According to PET-OMat-S (machine-learned potential), Cs2MoBr6 [P-3m1] has a formation energy of -1.30 eV per atom.
At the HSE06 hybrid DFT level, CoNiAlSi2 [P2/c] (2/2 superlattice) (remark: doubtful: it includes the strain energy of another functional's geometry) shows a formation energy of -0.45 eV per atom.
According to r2SCAN meta-GGA, MnPtNi6 [P4/mmm] (2/2 superlattice) has a formation energy of -0.15 eV per atom.
According to r2SCAN meta-GGA, CeSeBr [P4/nmm] has a formation energy of -2.09 eV per atom.
According to mBEEF, Cr3N [P6322] (remark: doubtful: it includes the strain energy of another functional's geometry) has a formation energy of 0.07 eV per atom.
According to r2SCAN meta-GGA, Nb3Ru [Cmcm] has a formation energy of -0.24 eV per atom.
According to r2SCAN meta-GGA, Zr8FeNiCo2 [P422] (1/1 superlattice) has a formation energy of -0.16 eV per atom.
According to DFT-LDA, TaNbMo2C2 [P3m1] (remark: doubtful: it includes the strain energy of another functional's geometry) has a formation energy of -0.38 eV per atom.
According to DFT (PBEsol), Cs2RuI6 [Fm-3m] has a formation energy of -0.93 eV per atom.
At the r2SCAN meta-GGA level, HfFeIr2Co2AlGa [Pm] (2/2 superlattice) shows a formation energy of -0.61 eV per atom.
At the r2SCAN meta-GGA level, MgCo2Zn3Sn2 [P3m1] shows a formation energy of 0.03 eV per atom.
According to HSE06 hybrid DFT, HfPd [P4/nmm] has a formation energy of -0.73 eV per atom. In the lab, HfPd (Cmcm) shows a formation enthalpy of -134.8 kJ/mol, or -0.6986 eV/atom (high-temperature mixing calorimetry at 1400 K).